Computed values

PbZn4Se3Te2 [R3m], on the lattice of CdZn4Se3Te2 by LDA -> theoretical band-gap energy 0.50 eV
CaMn<sub>2</sub>P<sub>2</sub> [No. 139] by TASK -> theoretical band-gap energy 0.00 eV
AlCrNiTi [No. 216], +1.2% uniaxial strain along [001] by AM05+SOC -> theoretical band-gap energy 0.00 eV
O<sub>3</sub>V [No. 182] by MN15-L -> theoretical band-gap energy 0.00 eV
K2NiF4-type Rb2MgF4 [I4/mmm], +3% uniaxial strain along [100] by DD-PBE0 (remark: doubtful: the differences between the cells may be largely numerical noise or rounding) -> theoretical band-gap energy 11.91 eV
Ca<sub>2</sub>O<sub>4</sub>Sn [No. 55], +1.5% biaxial strain in the (001) plane by HSE -> theoretical band-gap energy 4.51 eV; vs experiment: unstrained Ca2O4Sn (Pbam): band gap 5.05 eV
MgO<sub>3</sub>Zn<sub>2</sub> [No. 139], -0.8% biaxial strain in the (001) plane by B1WC -> theoretical band-gap energy 3.06 eV; vs experiment: MgO3Zn2 (alloy, P63mc): band gap 3.99 eV (film, optical transmission)
C<sub>2</sub>O<sub>6</sub>SrZn [No. 148], -0.75% biaxial strain in the (10-10) plane by HSE -> theoretical band-gap energy 6.07 eV
CdLu<sub>2</sub>O<sub>6</sub>Si [No. 148] by LDA -> theoretical band-gap energy 3.04 eV
Cr3Si-type AlMo<sub>3</sub> by AM05 -> theoretical band-gap energy 0.00 eV; vs experiment: band gap 0 eV (A15, a metal, no gap)
Ag<sub>4</sub>In<sub>3</sub>La<sub>2</sub>Zn [No. 38], +4.5% shear strain between [100] and [010] by HSE12 -> theoretical band-gap energy 0.00 eV
RbAsF4 [C2] by HSE -> theoretical band-gap energy 6.24 eV